Computed values

Formula & Space group & Case & Functional & Remark & Volume [Å³/atom] & lab value \\
\hline
zinc-blende cadmium(II) telluride & - & - & r²SCAN & - & 35 & volume = 34.01 Å³/atom (diffraction) \\
Al$_5$PdY & P4/mmm & - & MACE-MPA-0 (machine-learned potential) & - & 18 & - \\
AgPdTi$_2$ & Fm$\bar{3}$m & - & vdW-DF2 & - & 18 & - \\
Pd$_3$PtSr$_2$ & R$\bar{3}$m & -1.6% biaxial strain in the (10-10) plane & PET-MAD-S 1.6 (machine-learned potential) & - & 20 & - \\
SnNiLuLi & F$\bar{4}$3m & +1% biaxial strain in the (001) plane & LDA & - & 16 & - \\
WC-type hafnium monosulfide & - & -1.2% biaxial strain in the (11-20) plane & BLYP & - & 18 & - \\
Zr6NiGa2 & P-62m & - & GGA-PBEsol & - & 19 & - \\
Al$_4$S$_4$TeSe & Imm2 & - & GGA-PBEsol & - & 24 & - \\
B2 ruthenium monosilicide & - & - & LAK & - & 13 & - \\
BaAgSb & P63/mmc & - & GGA-PBEsol & - & 30 & volume = 30.99 Å³/atom (diffraction) \\
Rb2Li2TeSe & Imma & - & r2SCAN+D4+SOC & - & 29 & - \\
Zn2PbSeS3 & Cm & - & r2SCAN+SOC & - & 24 & - \\
Al$_3$BAs$_4$ & R3m & - & GGA-PBEsol & - & 21 & - \\
InScS$_2$ & R$\bar{3}$m & - & optB88-vdW & - & 23 & - \\
karrooite (magnesium dititanate) & Cmcm & - & N12 & - & 11 & volume = 11.37 Å³/atom (diffraction) \\
Co$_3$YB$_2$ & P6/mmm & at 10 GPa & HSE06 & - & 10 & Co3YB2 (P6/mmm) at ambient pressure: volume = 11.11 Å³/atom (diffraction) \\
BaCsCl$_3$ & P4/mbm & - & LDA & - & 36 & - \\
CuHf$_3$Mg$_2$ & P4/mmm & - & r²SCAN & - & 20 & - \\
Zn$_3$Mg$_2$STe$_4$ & R3m & - & r²SCAN & - & 28 & - \\
distrontium silicate & Fddd & - & r2SCAN+D3(BJ)-ATM & - & 15 & - \\
Mg2TiAl & F222 & - & GGA-PBEsol & doubtful: it relaxed to a cell whose proportions differ from the given one's by over 8% & 18 & - \\
ScGd$_3$O & Pm$\bar{3}$m & -1.2% biaxial strain in the (001) plane & r²SCAN & not the ground state & 24 & - \\
Al$_2$InAsSb$_2$ & Cm & - & r²SCAN & - & 29 & - \\
cinnabar-type mercury(II) selenide & - & - & PET-OMat-S+D3(BJ) (machine-learned potential) & - & 26 & HgSe (F-43m): volume = 27.98 Å³/atom (diffraction) \\